| formula | space group | case | method | remark | result | measured |
|---|---|---|---|---|---|---|
| wurtzite-derived β-GaCuO2 | - | (100) slab, thickness t = 5.3 Å | BLYP | doubtful: it includes the strain energy of another functional's geometry | surface energy 0.56 J/m² | - |
| tetragonal YOF | - | - | PET-OMat-S (machine-learned potential) | - | volume 13.6 Å³ per atom | YOF (R-3m): volume = 13.10 Å³/atom (diffraction) |
| Mn3S2Se | Immm | (010) surface, 7.3 Å film | revPBE | - | work function 3.61 eV | - |
| Si3H | - | nanosheet, Cl substitution at the outermost H sites | hybrid DFT (HSE06) | - | ionization potential 6.16 eV | - |